compound & space group & case & method & result & experimental value \\
\hline
orthorhombic CoNi$_3$Si$_8$ & Cmmm, no. 65 & - & MACE-MPA-0 (machine-learned potential) & volume 13 Å³ per atom & - \\
tetragonal Ce$_2$TeS & P4/mmm, no. 123 & (100) biaxial strain, ε = -1% & DFT (PBEsol) & volume 26 Å³ per atom & - \\
rhombohedral Mg$_6$SSe$_5$ & R3, no. 146 & - & DFT (PBEsol) & lowest optical phonon at the zone centre (negative if imaginary) 56.94 cm⁻¹; mean electronic relative permittivity 4.670; long-wavelength refractive index (mean over directions) 2.161; birefringence (extraordinary less ordinary index) 0.032 & - \\
tetragonal SnAlS$_2$F & P4/mmm, no. 123 & - & PET-MAD-S 1.6 (machine-learned potential) & elastic constant C44 53.23 GPa & - \\
Y2ScInN4 & I4/mmm & +1% biaxial strain in the (110) plane & DFT (PBE) & lattice constant a 4.779 Å; lattice constant c 9.685 Å; density 5.909 g/cm³; mean distance to the nearest neighbour 2.340 Å; shortest distance from In to its first shell of neighbours 2.390 Å; longest distance from In to its first shell of neighbours 2.589 Å & - \\
β-Fe2PO5 & I41/amd & +1% biaxial strain in the (001) plane & MACE-MPA-0 (machine-learned potential) & energy relative to the unstrained cell 1.621 meV/atom; mean in-plane stress, positive in tension 2.192 GPa & - \\
SnSi6C7 & R3m & -1% biaxial strain in the (11-20) plane & MACE-MPA-0 (machine-learned potential) & energy relative to the unstrained cell 3.317 meV/atom; mean in-plane stress, positive in tension -4.757 GPa & - \\
Ga4TeSeS2 & P3m1 & -1% biaxial strain in the (0001) plane & PBE+D3(BJ) & calculated band gap 0.4 eV & - \\
tetragonal Fe$_2$Co$_3$Ni$_3$ & P$\bar{4}$m2, no. 115 & - & r2SCAN meta-GGA & net moment 1.6 μB per atom & - \\
Zr2SnPtS8 & - & sheet & rSCAN & calculated band gap 1.2 eV & - \\
rhombohedral MgZnO$_2$ & R3m, no. 160 & (0001) biaxial strain, ε = +2.4% & DFT (PBEsol) & energy relative to the unstrained cell 10.22 meV/atom; mean in-plane stress, positive in tension 5.817 GPa & - \\
K2GeF6 & P-3m1 & +0.5% uniaxial strain along [0001] & MACE-MPA-0+D3(BJ) (machine-learned potential) & volume 14 Å³ per atom & unstrained K2GeF6 (P-3m1): volume = 14.13 Å³/atom (diffraction) \\